Simulation summary

hexagonal lithium zinc antimonide, P = 1.5 GPa / r2SCAN+rVV10 / V/N 19.5 Å^3/atom
Cu3HgC (#221) / GGA-PBEsol / near-Fermi-level density of states (DOS, window half-width ≈ 0.2 eV) 0.296 states/eV per atom
Cr3CuN (#115), in the Cr3AgN lattice / HSE03 / calculated energy gap 0.00 eV
Hf2GeSiSe2 (#115), in the Hf2GeSiTe2 lattice / HSE / calculated energy gap 0.00 eV
cubic cesium lead trifluoride, -0.5% [001] uniaxial strain / CHGNet 0.3.0+D3(BJ) (machine-learned potential) / softest optical mode frequency at q = 0 (negative if unstable) 16.58 1/cm
Zn2SSe (#8) / GGA-PBEsol (remark: doubtful: it includes the strain energy of another functional's geometry) / ΔHf -0.73 eV per atom
rock-salt rubidium hydride / GW (G₀W₀@PBE) / calculated minimum direct energy gap 5.263 eV [experiment: optical gap = 4.91 eV (at an unstated temperature, by optical transmission)]
GeSiO4 (Cmmm) / PBEsol+U / calculated minimum direct energy gap 2.551 eV
magnesia (#136) / GW (G₀W₀@PBE) / calculated energy gap 5.69 eV [experiment: MgO (Fm-3m): band gap = 7.7 eV (approximate)]
InAlO3 (#194), P = 3 GPa / GLLB-SC / calculated minimum direct energy gap 4.795 eV
L10 TiGa, under biaxial strain of -1.2% in the (001) plane / GGA-PBEsol / lattice parameter a 2.746 Å / c lattice constant 3.946 Å / density ρ 6.561 g/cm^3 / average nearest-neighbor distance 2.746 Å / shortest Ga nearest-neighbour distance 2.746 Å / longest Ga bond length in the first coordination shell 2.768 Å
ZrTi3Si4 (#6), under biaxial strain of -0.5% in the (001) plane / r²SCAN / near-Fermi-level density of states (DOS, window half-width ≈ 0.2 eV) 0.280 states/eV per atom / elastic strain energy 0.867 meV/atom / average in-plane normal stress (+ tensile, − compressive) -1.519 GPa
K4Br3Cl (#229) / r2SCAN+D4 / softest optical mode frequency at q = 0 (negative if unstable) 40.92 1/cm / average high-frequency dielectric constant 2.685 / static refractive index n(0) averaged over directions 1.639 / signed birefringence (nε − nω) 0.000
magnesium fluoride (#164) / r2SCAN+D4 / V/N 11.6 Å^3/atom [experiment: MgF2 (P42/mnm): volume = 10.73 Å³/atom (diffraction)]
Pb2SnHfO6 (#160) / GGA-PBE / V/N 14.5 Å^3/atom
Ge3Si5 (#35), +1.6% [010] uniaxial strain / AM05 / calculated minimum direct energy gap 0.358 eV